Computed values

| Crystal | Space group | System | experimental value | Theory | Remark | Calculated band gap [eV] |
|---|---|---|---|---|---|---|
| CaYAgGa | F-43m | - | - | M06-SX | - | 0.0 |
| Se | P4_2/mnm | - | Se (hexagonal, P3121): band gap 1.74 eV (300 K, direct) | HSE06+D3(BJ) | - | 0.0 |
| RhMn | Pm-3m | - | - | HSE12s | - | 0.0 |
| LuTiGe4 | Amm2 | - | - | rev-vdW-DF2 | - | 0.0 |
| Cd2Mg2S3Se | Pmm2 | - | - | evGW0@r²SCAN | - | 3.3 |
| BiInO3 | Pna2_1 | - | - | DD-r²SCANH | - | 4.7 |
| GeSi | I2_12_12_1 | - | Si0.5Ge0.5 (alloy, amorphous): optical gap 1.45 eV (film, hydrogenated a-Si,Ge:H, about 50 at.% Ge, glow discharge, Tauc plot) | GGA-PBEsol | - | 0.3 |
| Cu2La2NSb2 | I4/mmm | - | - | HSE06 hybrid DFT | - | 0.0 |
| AgGaPt2 | P4/mmm | - | - | vdW-DF3-opt2 | - | 0.0 |
| KNaAg2Te2 | P-3m1 | - | - | r²SCAN+rVV10 | - | 0.9 |
| In2S3 | C2/m | same cell size and shape as Sc2S3 | unstrained In2S3 (β, I41/amd): band gap 2.1 eV (indirect) | HSE06 hybrid DFT | - | 1.7 |
| ZrPdZn2 | Imm2 | - | - | GGA-PBEsol | - | 0.0 |
| HgSe | Pnma | - | HgSe (F-43m): band gap 0.0 eV (zero-gap material) | LDA (VWN) | doubtful: the gap is so narrow that the bands may be crossed or inverted | 0.1 |
| rhombohedral perovskite KNbO3 | - | biaxially strained by +1% in the (11-20) plane | - | HSE06 hybrid DFT | - | 3.7 |
| GaIn3S2Se4 | Cm | - | - | HISS | - | 2.7 |
| CdIn2GeN4 | I-42m | on the lattice of ZnIn2GeN4 | - | DFT-LDA | - | 0.5 |
| GaGeP | P3m1 | +1.5% [0001]/[11-20] shear strain | - | Hartree-Fock+SOC | - | 6.5 |
| Cd3Te5Zn2 | R3m | - | Zn0.40Cd0.60Te (alloy, F-43m): band gap 1.84 eV (film, 4.5 K, exciton photoluminescence plus binding energy) | HSE06 hybrid DFT | - | 1.6 |
| β-GaSe | P6_3/mmc | - | band gap 2.0 eV | HSE06+D3(BJ) | - | 1.9 |
| Cu3GeY | P4mm | same cell size and shape as YPt3Ge | - | GGA-PBEsol | - | 0.0 |
| AuCuRb2Se2 | C2/m | - | - | evGW0@r²SCAN | - | 2.4 |
| CoGe2 | Fm-3m | - | CoGe2 (phase not stated): band gap 0 eV (metallic, no gap) | GGA-PBEsol | - | 0.0 |
| Al2CuIrMo2 | F222 | - | - | HSE06 hybrid DFT | - | 0.0 |
| NaPd2 | Fd-3m | - | - | HISS | - | 0.0 |